| Crystal | Space group | System | Method | Remark | Result | observed |
|---|---|---|---|---|---|---|
| CuSn3O4 | P4mm | +3% biaxial strain in the (100) plane | rev-vdW-DF2 | doubtful | E_strained − E_unstrained 4.311 meV atom⁻¹ | - |
| triclinic CHfSiO6 | #1 | - | GW (G₀W₀@PBE) | - | calculated band gap 7.3 eV | - |
| cubic Ti | #229 | - | PBEsol | - | theoretical density 4.831 g cm⁻³; avg. NN distance r_NN 2.775 Å; cell length a 3.205 Å; mean distance d_avg of the 8 nearest atoms from the Ti site 2.775 Å | density = 4.4 g/cm³ (β, bcc, high-temperature phase), a = 3.313 Å (β, bcc, high-temperature phase) |
| cubic Mn3IrN | #221 | +1% biaxial strain in the (001) plane, other dimensions held | SevenNet-0 (machine-learned potential) | - | E_strained − E_unstrained 1.843 meV atom⁻¹; mean in-plane stress σ_∥ (positive = tensile) 2.741 GPa | - |
| orthorhombic Co2Ge | #62 | - | PBEsol | - | V/N 11 Å³/atom | - |
| monoclinic B2NAs | #12 | - | GFN1-xTB (tight binding) | - | V/N 10 Å³/atom | - |
| tetragonal Y4Pd4AlBi | #83 | +3% uniaxial strain along [100], other dimensions held | PBE | - | calculated band gap 0.0 eV | - |
| orthorhombic Li2BiSbO4 | #51 | - | PET-OMAD-S (machine-learned potential) | - | V/N 13 Å³/atom | - |
| rhombohedral In6WO12 | #148 | - | PBEsol | - | V/N 12 Å³/atom | volume = 12.19 Å³/atom (diffraction) |
| Ga8Se7S | P3m1 | at 1 GPa | PBE+D3(BJ) | - | calculated band gap 0.8 eV | - |
| hexagonal AlSn | #194 | on the lattice of GaSn | PBE | - | softest optical mode frequency at q = 0 (negative if unstable) 87.01 cm-1 | - |
| hexagonal TiMoN2 | #174 | - | r²SCAN | - | formation energy -1.1 eV/atom | - |